1. Cu₂MgSiSe₂S₂ (C2): HSE06 calculated Eg (direct) 2.49 eV, calculated Eg (with SOC) 2.46 eV
2. Al5C3N (P63/mmc): DD-RSH-CAM calculated Eg 2.6 eV; vs measured: Al5C3N (alloy, P63/mmc): band gap 2.2 eV
3. Y₄C₅(110) (Pbam): r2SCAN surface energy per unit area 1.1 J/m2
4. Hf4ZrN6 (Cmcm): HSE06 calculated Eg 0.0 eV
5. zinc-blende cadmium monosulfide(110) (F4̄3m): r2SCAN r²SCAN adsorption energy E_ads of molecularly adsorbed H₂ -0.07 eV
6. Gd₈InAl₇O₂₄ (P1̄): r2SCAN maximum local magnetic moment 6.86 Bohr magnetons, μ_0M_s 0.00 T, FM stabilisation energy against the most favourable competing order -2 meV per magnetic atom
7. Ca₃Ag₃GeP₂ (P6̄2m): r2SCAN net spin moment 0.0 μ_B/atom
8. GeSi7 (P-43m), (100) surface: r2SCAN (remark: may be polar) surface energy per unit area 1.4 J/m2
9. chalcopyrite AgAlS2 (I-42d): the study of doping limits (r2SCAN, against HSE06's band edges) p-type doping limit above the VBM -0.04 eV, n-type doping limit below the CBM 1.14 eV, larger of the n-type and p-type doping limits 1.14 eV
10. CuZr₇O₁₆ (P1): PBE0 mass density 5.88 g/cm^3, decomposition energy (negative if stable) 140 meV per atom
11. Ca₂₄Ru₅MoO₃₆ (P3̄): r2SCAN shear modulus 56 GPa, E 145 GPa
12. Hf2ZrN4 (C2/m): r2SCANh calculated Eg (direct) 1.88 eV, calculated Eg (with SOC) 1.86 eV, mass density 9.02 g/cm^3
13. beta-zinc molybdenum oxide: an optimally tuned hybrid (PBE-based, with a spin-orbit correction) calculated lowest direct band gap minus fundamental band gap from the optimally tuned hybrid 0.03 eV
14. Sr4Bi3 (I-43d): r2SCAN+rVV10 shear modulus 17 GPa, E 43 GPa
15. ZrCoCu (Imma), (013) surface: r2SCAN work function 4.0 eV
16. K₁₆Na₁₆PbO₃(TeO₃)₁₅ (P3): HSE06 calculated Eg 3.5 eV